First-principles data

Bi₂SbAsO₈ in P1̄; HSE06; volume per atom 12 Å3/atom
Ni₈Cd₂Zn₅Al₂ in I4/mmm; r²SCAN; volume per atom 13 Å3/atom
ordered CsNdSe₁.₅S₀.₅ in R3̄m; r2SCAN+rVV10; volume per atom 33 Å3/atom
PdPt₄Ag₅F₂ in P3̄m1; r²SCAN; volume per atom 15 Å3/atom
LiLa3Mg2Ag3As6 in Cm; r²SCAN; volume per atom 24 Å3/atom
scandium tantalate in Cmmm; r²SCAN; volume per atom 12 Å3/atom
NiAs-type niobium monosulfide; r²SCAN; volume per atom 16 Å3/atom [lab value: volume 15.42 Å³/atom (diffraction)]
aphthitalite (K₁.₅Na₀.₅SO₄); r²SCAN; volume per atom 14 Å3/atom [lab value: volume 14.59 Å³/atom (diffraction)]
BaLa10Ru7Rh3Si8O in Amm2; r²SCAN; volume per atom 23 Å3/atom
Na₂Ti₆O₁₁ in C2/m; r²SCAN; volume per atom 11 Å3/atom
ordered Ga₀.₅Al₁.₅O₃ in Cm; HSEsol; volume per atom 9 Å3/atom
Sc₇Ti₂₂TaW₃N₃₃ in Cm; r²SCAN; volume per atom 10 Å3/atom
Ru₇RhSi₈ in Pm3̄m; r²SCAN; volume per atom 12 Å3/atom
NiZrW₃O₁₂ in R3̄; HSE06; volume per atom 19 Å3/atom
Sc2Te3 in R-3m; r²SCAN; volume per atom 31 Å3/atom [lab value: Sc2Te3 (Fddd): volume 29.41 Å³/atom (298 K, diffraction)]
Sr₃Pd₂ in P6₃/mmc; r²SCAN; volume per atom 32 Å3/atom
Sr3LaTa3O11(O2) in P1; r²SCAN; volume per atom 13 Å3/atom
NiAl₇ in Fm3̄m; r²SCAN; volume per atom 15 Å3/atom
CaY5Al2 in I4/mmm; r²SCAN; volume per atom 28 Å3/atom
Hf₁₀Ge₆N in P3̄1m, spin-paired calculation; r²SCAN; volume per atom 19 Å3/atom
ordered Cd₀.₂₅Zn₀.₇₅Se in I4̄2m; r2SCAN+rVV10; volume per atom 24 Å3/atom
thorium oxytelluride in P4/nmm; r2SCAN+rVV10; volume per atom 22 Å3/atom [lab value: volume 21.27 Å³/atom (100 K, diffraction)]
Ni₁₇Al₁₂Si₂₀ in I4̄3m; r²SCAN; volume per atom 13 Å3/atom
Mg₂NiO₃ in Immm; HSE06; volume per atom 9 Å3/atom